Calculated properties

cubic bismuth monotelluride (BiTe) [#225], biaxially strained by +0.75% in the (001) plane | HSE06 | calculated VBM–CBM gap 0.0 eV
tetragonal PbBa4Br10 [#87] | HSE06 | calculated VBM–CBM gap 4.8 eV
triclinic GaAlZn2Ag2Se6 [#1], uniaxial strain ∥ [010]: -4.5%, transverse dimensions constant | r2SCAN+D3(BJ) | calculated VBM–CBM gap 1.0 eV
cubic indium metal (In) [#229] | r2SCAN | calculated VBM–CBM gap 0.0 eV [experiment: In (I4/mmm): band gap 0 eV (a metal, no gap)]
tetragonal Al5Pt2Ti [#139] | BEEF-vdW | calculated VBM–CBM gap 0.0 eV
Sb2S2Se [R-3m] | HSE06+D3(BJ) | calculated VBM–CBM gap 0.7 eV [experiment: Sb2S2Se (alloy, Pnma): band gap 1.42 eV (film, optical transmission)]
orthorhombic potassium metaaluminate (KAlO2) [#61], biaxially strained by +1.6% in the (001) plane | PBEsol | calculated VBM–CBM gap 4.0 eV
trigonal GaBP2 [#156], +1.6% equibiaxial strain in (11-20), other strain components zero | HSE06 | calculated VBM–CBM gap 0.9 eV